Calculated properties

crystal  space group  case  functional  remark  result  measured
SrBaMg4Sb4  P2/m  -  PET-OMat-S (machine-learned potential)  -  VRH shear modulus G 23.83 GPa; E_VRH 58.86 GPa; Poisson's ratio (Voigt–Reuss–Hill average) 0.235; longitudinal wave speed c_L in a polycrystal 4.049 km s⁻¹; speed of sound (shear waves, polycrystal) 2.383 km s⁻¹; Θ_D (elastic) 247.6 K  -
TaNbWC3  #156  ε_biax = -0.5% in the (0001) plane  optB86b-vdW  -  near-Fermi-level density of states (DOS, window half-width ≈ 0.2 eV) 0.415 states/eV per atom  -
CaF2-type NiSi2  -  -  r2SCAN meta-GGA  -  mean atomic volume 13.1 Å³/atom  volume 13.17 Å³/atom (diffraction)
In2F  #164  -  DFT-LDA  -  near-Fermi-level density of states (DOS, window half-width ≈ 0.2 eV) 0.323 states/eV per atom; ⟨v_F⟩ 9.536 10⁵ m/s  -
In2GaAlO6  P-6m2  -0.75% biaxial strain in the (0001) plane  r2SCAN meta-GGA  -  computed min. direct gap 2.883 eV  -
In5Al3N8  #12  -  r2SCAN meta-GGA  -  CBM effective mass 0.17 m0  -
Hf2ZrTiO8  I-4  -2.4% biaxial strain in the (100) plane  DFT (PBEsol)  -  c 10.11 Å; density 8.249 g/cc; mean NN distance 1.958 Å; shortest Ti–neighbor distance in the first coordination shell 1.829 Å; longest Ti–neighbour distance in the first coordination sphere 1.873 Å; out-of-plane strain ε_⊥ for the (100) orientation 1.600 %  -
Zr3Ga2  #127  shear strain of +3% between the [100] and [001] directions  PET-OMat-S (machine-learned potential)  -  strain energy 4.884 meV atom⁻¹; shearing stress (τ) 2.600 GPa  -
Ge2SiN4  #9  ε_biax = -1.5% in the (010) plane  DFT (PBEsol)  -  longest Si–neighbour distance in the first coordination sphere 1.766 Å; out-of-plane strain ε_⊥ for the (010) orientation 0.960 %  -
Mg3ZnO4  #221  -  revPBE+U+D3(BJ)-ATM  -  energy difference ΔE with respect to the R-3m phase -0.67 meV atom⁻¹  -
RuPdZnPb  #99  ε_biax = +0.8% in the (001) plane  DFT (PBEsol)  -  mean atomic volume 16.2 Å³/atom  -
Sr2HgB2O6  #166  (0001) in-plane biaxial strain of -3%, no out-of-plane cell relaxation  PET-OMAD-S+D3(BJ) (machine-learned potential)  -  strain energy 23.35 meV atom⁻¹; average in-plane normal stress (+ tensile, − compressive) -10.66 GPa  -
MoS2  -  freestanding sheet, biaxial strain ε_∥ = +2.4%  DFT-LDA  without LO-TO splitting  top zone-centre optical mode 466 cm^-1  -
TiV3O6  #146  ε_biax = +0.5% in the (0001) plane  DFT (PBEsol)  -  lattice parameter along the a axis 4.913 Å; c 13.96 Å; density 5.065 g/cc; mean NN distance 1.953 Å; shortest Ti–neighbor distance in the first coordination shell 1.942 Å; longest Ti–neighbour distance in the first coordination sphere 2.058 Å  -
NaCuCl2  R-3m  on the lattice of NaCuBr2  DFT-LDA  -  computed band gap 0.99 eV  -
Hg2ZnTe3  #5  -  DFT (PBEsol)  doubtful  average ε_∞ 17.26  -